{"compound": "B20 RuSi", "system": "uniaxial ε_[110] = +1%, ε_⊥ = 0", "method": "TPSSh", "computed smallest direct gap [eV]": 0.739, "expt.": "unstrained RuSi (P213): band gap = 0.26 eV (electrical transport)"}
{"compound": "monoclinic CoZnSi (cobalt zinc silicide)", "space_group": "P2_1/m", "method": "AM05", "density of states within about 0.2 eV of the Fermi level [states/eV per atom]": 0.451}
{"compound": "hexagonal ZrAuGe (zirconium gold germanide)", "space_group": "P-6m2", "method": "PET-OMAD-S (machine-learned potential)", "shear modulus (Hill average) [GPa]": 46.38, "Young's modulus (Hill average) [GPa]": 124.7, "elastic constant C11 [GPa]": 220.3, "elastic constant C12 [GPa]": 149.3, "elastic constant C13 [GPa]": 96.16, "elastic constant C33 [GPa]": 141.8}
{"compound": "BaCu2O3", "space_group": "Cmmm", "method": "MACE-MPA-0 (machine-learned potential)", "remark": "without LO-TO splitting", "top optical phonon [cm-1]": 541}